DFT results

Compound  Symmetry  System  Method  Remark  Result  experiment
CoPtSi  F-43m  neutral Co vacancy, 24-atom cell, from the pure elements  MACE-MPA-0 (machine-learned potential)  -  formation energy 0.69 eV  -
Mg<sub>8</sub>PdAu<sub>2</sub> (0 0 1) surface  Immm  thickness t = 18.7 Å  r2SCAN meta-GGA  -  work function 3.86 eV  -
CrHfCN  P3m1  neutral carbon vacancy (V<sub>C</sub>) (site 2 of 3), supercell size: 48 atoms  PBEsol+DMFT  -  largest lasting moment of a d shell in the paramagnet 2.698 μB; largest instantaneous moment of a d shell 3.081 μB  -
β-ZrSi  Cmcm  (100) surface, 7.5 Å film  r2SCAN meta-GGA  -  mean distance to the nearest neighbour 2.563 Å; distance between the film's outermost nuclei 6.001 Å; shortest distance between two atoms 2.412 Å  -
Nb<sub>5</sub>Sn (1 0 0) surface  Cmmm  thickness t = 9.2 Å  HSE03  -  density of states within about 0.2 eV of the Fermi level 0.769 states/eV per atom  -
CsCl-type TiCo  -  substitutional platinum impurity at the titanium site (Pt<sub>Ti</sub>), 1-in-16 replacement  r2SCAN meta-GGA  -  lattice constant a 2.980 Å; mean distance from the doped site to its 8 nearest neighbours 2.688 Å; change in volume per atom -0.795 %  -
Ba<sub>6</sub>Mg<sub>2</sub>In (1 0 0) surface  Fmmm  thickness t = 12.1 Å  HSEsol  -  work function 2.56 eV  -
Ca<sub>3</sub>Mg<sub>4</sub> (1 1 0) surface  I4/mmm  thickness t = 7.9 Å  r2SCAN meta-GGA  -  mean distance to the nearest neighbour 3.208 Å; distance between the film's outermost nuclei 5.690 Å; shortest distance between two atoms 3.021 Å  -
Mn<sub>4</sub>C  Pm-3m  -  PBEsol+DMFT  -  largest lasting moment of a d shell in the paramagnet 3.799 μB; largest instantaneous moment of a d shell 3.919 μB  -
LaSi<sub>2</sub>TaO<sub>8</sub>  I-4  neutral interstitial silicon (Si<sub>i</sub>), supercell size: 24 atoms  vdW-DF-C09  -  net spin moment of the cell 0.003 μB  -
Hf<sub>2</sub>ZrSiC<sub>4</sub> (11-20) surface  P3m1  thickness t = 3.5 Å  HSE06 hybrid DFT  -  computed smallest direct gap 1.625 eV  -
rhombohedral perovskite lanthanum aluminum oxide  -  substitutional rhenium impurity at the aluminum site (Re<sub>Al</sub>), 1-in-8 replacement  DFT (PBEsol)  -  computed widest gap near the Fermi level 2.345 eV; computed gap between filled and empty levels 0.500 eV  undoped LaAlO3 (R-3c): band gap 5.6 eV (single crystal, optical measurement)
Ni<sub>5</sub>Ge  Cmme  -  r2SCAN meta-GGA  -  magnetic moment 0.30 μB per atom  -
Cs<sub>2</sub>Na<sub>3</sub>LiAs<sub>2</sub>  Pm  substitutional lead impurity at the sodium site (Pb<sub>Na</sub>) (next to 3 As, 1 Li and 2 Na), 1-in-12 replacement  HISS  doubtful: the moment doesn't fit the electron count, so bands are partly filled on this k-mesh  computed widest gap near the Fermi level 0.808 eV; computed gap between filled and empty levels 0.000 eV; net spin moment of the cell 0.750 μB; largest spin moment on one atom 0.141 μB  -
NbW<sub>3</sub>S<sub>5</sub>Te<sub>3</sub>  P3m1  neutral tungsten on the tellurium site (W<sub>Te</sub>) (site 1 of 3), supercell size: 36 atoms  r2SCAN+rVV10  -  mean outward shift of the defect site's first shell of neighbours -0.287 Å; largest shift of a host atom 0.290 Å  -
Hf<sub>2</sub>CSe MAX phase  -  -  HSEsol  -  density of states within about 0.4 eV of the Fermi level 0.176 states/eV per atom  -
La<sub>4</sub>Pt  I4/m  neutral interstitial lanthanum (La<sub>i</sub>), supercell size: 25 atoms  r2SCAN meta-GGA  -  density of states within about 0.4 eV of the Fermi level 1.148 states/eV per atom  -
In<sub>6</sub>Ga<sub>12</sub>As<sub>3</sub>Bi<sub>2</sub>Sb<sub>13</sub>  P31m  middle impurity pair  DFT (PBEsol)  doubtful: the reference from which the result counts may be unsound  interaction energy of the pair (negative for attraction) -0.030 eV  -
PtNi<sub>5</sub> (1 1 0) surface  P4/mmm  thickness t = 7.3 Å  DFT (PBEsol)  -  surface energy 2.42 J/m²  -
Ag<sub>2</sub>PdO<sub>2</sub> (0 1 0) surface  Immm  thickness t = 9.0 Å  DFT (PBEsol)  -  surface energy 0.85 J/m²  -
Zr3NbC2N2  P-6m2  W substituting for Nb, 1 in 4  r2SCAN+SOC  doubtful: it includes the strain energy of another functional's geometry  substitution energy 1.21 eV  -
TaMn<sub>5</sub>  Cmmm  -  DFT (PBEsol)  -  density 10.64 g/cm³; mean distance to the nearest neighbour 2.400 Å; lattice constant a 3.998 Å; lattice constant b 11.91 Å; lattice constant c 2.987 Å; mean distance from Mn to its 8 nearest neighbours 2.483 Å  -
ordered WSe<sub>0.5</sub>Te<sub>1.5</sub>  P2/m  2D sheet, 2-layer stack  r2SCAN+rVV10  -  cleavage energy 0.40 J/m²  -
CuMnRhSe<sub>4</sub>  Imma  -  r2SCAN-L  not the ground state  density of states within about 0.4 eV of the Fermi level 0.371 states/eV per atom; spin polarisation near the Fermi level 43.46 %; largest spin moment on one atom 3.307 μB  -
Sc2HfIn3  P4/mmm  neutral In vacancy (next to 4 In and 8 Sc), 24-atom cell  DFT (PBEsol)  -  density of states within about 0.4 eV of the Fermi level 0.876 states/eV per atom  -
ZrSn3Se8  P2/m  sheet, 1 layer  rVV10  -  formation energy -0.40 eV per atom  -
CuCoNiS4  Imma  neutral Cu on the Ni site (Cu_Ni), 28-atom cell, μi = μi(pure element)  HSE06 hybrid DFT  doubtful: it includes the strain energy of another functional's geometry  formation energy 2.10 eV  -
MnAl12  Im-3  Bi substituting for Mn, 1 in 4  HSE06 hybrid DFT  -  substitution energy 3.38 eV  -
chromium antimony trisulfide (0 0 1) surface  Pnma  thickness t = 12.5 Å  DFT-LDA  -  ionization energy 4.90 eV  -
Y<sub>3</sub>RuAu<sub>2</sub>  P4/mmm  -  TM  -  density of states within about 0.4 eV of the Fermi level 0.632 states/eV per atom  -
NbW<sub>4</sub>Mo<sub>5</sub>  P4/mmm  -  r2SCAN meta-GGA  -  volume 15.9 Å³ per atom  -
Co<sub>4</sub>CuNi<sub>3</sub>P<sub>4</sub>  I-42m  -  PET-OMat-S (machine-learned potential)  -  bulk modulus 196 GPa  -